[PBE] Cu2NiPd3B (space group Fd-3m): lattice constant a = 11.20 Å
[GW (G0W0@PBE)] TiNF (space group F-43m), constrained to the ZrNF lattice: calculated band-gap energy = 2.29 eV
[PBE] SiGe (space group Pmma), +2.4% uniaxial strain along [001] (remark: doubtful: the gap is so narrow that the bands may be crossed or inverted): calculated band-gap energy = 0.10 eV [lab value: Si0.5Ge0.5 (alloy, amorphous): optical gap 1.43 eV (film, hydrogenated a-Si,Ge:H, about 50 at.% Ge, magnetron sputtered, Tauc plot)]
[SCAN] Ba2RuSnO6 (space group P4/mmm) (remark: doubtful: it includes the strain energy of another functional's geometry): ΔEf = -2.24 eV atom⁻¹
[PBEsol] CuCs3F5 (space group P4/mbm) (remark: doubtful: it includes the strain energy of another functional's geometry): ΔEf = -2.32 eV atom⁻¹
[r²SCAN] Al3P2As (space group P3m1) (remark: without LO-TO splitting): top zone-centre optical mode = 443 cm-1
[PBE+D3(BJ)] 1T-NbTe2 (space group P-3m1): volume per atom = 25.1 Å^3/atom [lab value: NbTe2 (C2/m): volume 26.20 Å³/atom (diffraction)]
[PBEsol] Li3BiS3 (space group R3c): softest optical mode frequency at q = 0 (negative if unstable) = 54.74 cm-1, orientationally averaged electronic relative permittivity εr,∞ = 6.419
[PBEsol] TiHf2SiO8 (space group I-4m2), sheared by +3.6% between the [110] and [001] axes (remark: without LO-TO splitting): top zone-centre optical mode = 963 cm-1
[PBE] Al3GaAs4 (space group P-4m2): lattice constant a = 4.061 Å, length of lattice vector c = 11.45 Å, crystal density = 3.960 g/cm^3, nearest-neighbor distance averaged over all atoms = 2.483 Å
[PET-OMat-S (machine-learned potential)] V4WCN4 (space group P3m1): softest optical mode frequency at q = 0 (negative if unstable) = 101.6 cm-1
[PBE] ScGa2AlN4 (space group Cm): mean bond length between the Sc site and its 4 nearest neighbours = 2.064 Å
[PET-OMat-S (machine-learned potential)] CoAgAl2 (space group P4/mmm): elastic modulus C44 = 58.33 GPa
[SevenNet-0 (machine-learned potential)] Al3NiRhIr (space group P3m1) (remark: without LO-TO splitting): top zone-centre optical mode = 267 cm-1
[PET-MAD-S 1.6 (machine-learned potential)] Cd5Se2Te3 (space group R3m): volume per atom = 32.6 Å^3/atom
[LDA] Cu2Ag2PF (space group P4mm): volume per atom = 14.3 Å^3/atom
[r²SCAN] TaWAl10 (space group P312), +2.4% uniaxial strain along [11-20], other dimensions held: E_strain = 6.583 meV atom⁻¹, longitudinal stress in uniaxial tension (+) or compression (−) = 5.445 GPa
[r²SCAN] MgCdHg2Te4 (space group Pmm2), +0.75% uniaxial strain along [001]: volume per atom = 35.1 Å^3/atom
[GW (G0W0@LDA)] HfSSe (space group P3m1): calculated minimum vertical band gap = 2.298 eV
[PBE] Cd2SSe, nanosheet (remark: doubtful): IP = 4.88 eV
[optB88-vdW] calcite-type GaBO3 (space group R-3c): calculated minimum vertical band gap = 4.353 eV
[SevenNet-0 (machine-learned potential)] ScTiLa2O6 (space group P4/mmm): ΔEf = -3.30 eV atom⁻¹
[PET-OMat-S (machine-learned potential)] Co3Nb3Ge2Si (space group P-62m): volume per atom = 14.1 Å^3/atom
[GLLB-SC] CdMgSSe (space group P3m1), [11-20] axis strained by +3.6%, remaining dimensions unchanged: calculated minimum vertical band gap = 3.023 eV
[AM05] SnCdTe2 (space group Cmmm), sheared by +4.5% between the [010] and [001] axes: calculated band-gap energy = 0.00 eV
[PBEsol+D3(BJ)] SiCl3 (space group C2/m), sheared by +6.75% between the [010] and [100] axes: calculated band-gap energy = 4.75 eV
[SevenNet-0 (machine-learned potential)] SnCaO2S (space group P4/mmm): ΔEf = -1.56 eV atom⁻¹
[TPSS] gamma′-Fe4C (space group Pm-3m), +3% uniaxial strain along [111]: DOS near EF (about ±0.2 eV) = 1.087 states/eV per atom, spin polarisation near the Fermi level = -53.10 %, maximum spin magnetic moment on a single atom = 3.050 μ_B
[PET-OMAD-S (machine-learned potential)] fluorite-type CuAl2, (001)-plane biaxial strain: -3%: volume per atom = 15.2 Å^3/atom [lab value: unstrained CuAl2 (I4/mcm): volume 14.96 Å³/atom (diffraction)]
[PBE] NiIrPt2Si4 (space group Pm): D(EF) = 0.245 states/eV per atom
[PBEsol] Al2GaSb3 (space group P3m1), (10-10)-plane biaxial strain: +0.8%: volume per atom = 29.4 Å^3/atom
[SevenNet-0 (machine-learned potential)] Li2TaNbO6 (space group P4/mmm): softest optical mode frequency at q = 0 (negative if unstable) = -259.2 cm-1